DFT results

Crystal; Symmetry; System; Functional; Remark; Result; lab value
NaAgO; I4/mmm; -; r2SCAN+rVV10; -; "density 4.86 g/cm³; energy above competing phases -16 meV/atom; cohesive energy 3.28 eV/atom"; -
GaHfZr; P63/mmc, No. 194; -; PBEsol; -; volume 19.1 Å³/atom; -
La2O4TeTh; P4/nmm, No. 129; temperature: 300; Boltzmann equation in PET-MAD, on a structure that the potential relaxed and DFT didn't; -; "share of the lattice thermal conductivity that is tunnelling between modes at 300 K by the Boltzmann equation in a learned potential 3 %; share of the heat-carrying phonons' scattering that is by four-phonon collisions at 300 K by the Boltzmann equation in a learned potential 5 %; free path beyond which half of the heat is carried at 300 K by the Boltzmann equation in a learned potential 20.8 nm"; -
double perovskite Ba2O6SbY; -; -; r2SCAN+rVV10; -; "lowest optical vibration at Γ 20 cm⁻¹; highest vibration at Γ, with the longitudinal shift 770 cm⁻¹"; -
O2Sb2Se3Sr2; C2/m, No. 12; -; evGW0 from r2SCAN; -; least direct gap by evGW0 1.54 eV; O2Sb2Se3Sr2 (P21/c): optical gap 1.72 eV (at an unstated temperature, by diffuse reflectance, on a powder)
Mg(HCO2)2; P21/c; -; r2SCAN; -; static dielectric constant 4.9; -
CdI2-type magnesium iodide; P-3m1, No. 164; -; HSE06; -; calculated least direct gap 4.69 eV; -
double perovskite MnNiO6Tl2; -; transition: Curie; r2SCAN+U fit to orders, Monte Carlo; -; Curie temperature by the fit to orders 132 K; -
Cs2I4Mg; I4/mmm, No. 139; -; r2SCAN+rVV10; -; "change of the mean refractive index with pressure 38.11 10⁻³ per GPa; largest acousto-optic figure of merit for longitudinal sound 45 10⁻¹⁵ s³/kg; largest Brillouin figure n⁷p²/ρv 437.4 10⁻⁹ m² s/kg"; -
BaBiIO2; Cmcm, No. 63; -; r2SCAN, fully quasi-harmonic; -; mean linear thermal expansion at 300 K in the full quasi-harmonic approximation by r2SCAN 19.5 10⁻⁶/K; -
Pb2MoO5; C2/m; -; HSE06; -; calculated least direct gap 3.97 eV; -
LuNaSe2; R-3m, No. 166; -; HSE06; -; calculated band gap 2.71 eV; -
Li2AlB4; R-3m; -; r2SCAN, for the best-conducting or the mean polarisation; above a zero of ε1 at 2.55 eV that is too damped to count; energy of the lowest plasmon for the best-conducting or the mean polarisation 19.10 eV; -
Al2NiSc; Cmcm, No. 63; -; r2SCAN; -; calculated band gap 0.00 eV; -
CaP2RuTc; I-4m2, No. 119; -; r2SCAN; -; magnetic moment 0.00 μB/atom; -
NbS2Sn; P63/mmc, No. 194; -; r2SCAN+rVV10; -; "least plasma energy over polarisations 2.09 eV; share of sunlight that a flat surface absorbs 50 %; plasmonic quality −ε1/ε2 at 633 nm 0.00; reflectance at 633 nm 45 %; transmittance of daylight through a film 10 nm thick 44 %; contrast of the reflectance between polarisations at 633 nm 13 points"; -